DFT results

Crystal	Space group	Case	Functional	Remark	Calculated least direct gap [eV]	experimental value
HoMnO3	P63cm	-	SCAN	4f levels left out	1.26	optical gap = 1.35 eV (powder, absorption edge)
Cs2MgSn3Se8	P212121	on the r2SCAN+rVV10 structure	r2SCAN0	-	3.03	band gap = 1.92 eV (orthorhombic)
lithium triniobate (LiNb<sub>3</sub>O<sub>8</sub>)	P2<sub>1</sub>/c	-	r2SCANh	-	4.53	band gap = 3.76 eV (powder, diffuse reflectance)
I6 Te1 Tl2	P2<sub>1</sub>/c	-	vdW-DF2	-	1.40	optical gap = 1.47 eV (optical)
terbium scandate (TbScO<sub>3</sub>)	Pnma	-	vdW-DF-cx	4f levels left out	4.52	TbScO3 (Pnma): band gap = 5.61 eV (film, ellipsometry)
cerium vanadate (CeVO<sub>4</sub>)	I4<sub>1</sub>/amd	-	B3LYP	-	2.44	band gap = 1.8 eV (powder, diffuse reflectance)
cubic BaTiO3	Pm-3m	-	PBE+D3	-	1.92	band gap = 3.41 eV (thermal gap from high-temperature equilibrium conductivity (above 600 C), conductivity minimum vs PO2)
La3CuO2S3	Pnma	on the r2SCAN structure	r2SCAN0	-	2.72	-
stannite copper cobalt tin sulfide	-	structure from r2SCAN relaxation	LC-ωPBE	-	6.33	-
pyrophanite (MnTiO3)	R-3	-	GGA-PBE	-	1.45	-
Br5 Pb2 Rb1	I4/mcm	structure from r2SCAN with the rVV10 vdW correction	HSE06 with spin-orbit coupling	-	3.34	optical gap = 3.51 eV (tetragonal layered, powder, optical absorption spectroscopy)
defect chalcopyrite cadmium indium telluride	-	structure from r2SCAN with the rVV10 vdW correction	QSGW	-	2.11	smallest direct gap = 1.25 eV (293 K, unpolarized, optical absorption)